{"compound": "CaIn₂Si₂", "space_group": "#99", "method": "r²SCAN", "V/N [Å3/atom]": 28}
{"compound": "Ni2In-type Cu₂In", "method": "MACE-MPA-0 (machine-learned potential)", "V/N [Å3/atom]": 16}
{"compound": "L12 Ni₃Pd", "method": "GGA-PBEsol", "V/N [Å3/atom]": 12}
{"compound": "galena (lead sulfide)", "space_group": "#225", "method": "r2SCAN+rVV10", "V/N [Å3/atom]": 26, "experiment": "volume = 25.86 Å³/atom (120 K, diffraction)"}
{"compound": "ordered In₀.₅Ga₀.₅As₀.₅Sb₀.₅", "space_group": "#160", "system": "-1.5% biaxial strain in the (0001) plane", "method": "PET-OMAD-S (machine-learned potential)", "V/N [Å3/atom]": 28}
{"compound": "niobium carbide", "space_group": "#186", "method": "r²SCAN", "V/N [Å3/atom]": 14, "experiment": "NbC (Fm-3m): volume = 11.16 Å³/atom (diffraction)"}
{"compound": "ordered In₀.₅GaAl₀.₅O₃", "space_group": "#8", "method": "SevenNet-l3i5+D3(BJ) (machine-learned potential)", "V/N [Å3/atom]": 11}
{"compound": "Mn3Fe8Co", "space_group": "R32", "system": "-2.25% uniaxial strain along [1-100]", "method": "PET-OMat-S (machine-learned potential)", "V/N [Å3/atom]": 10}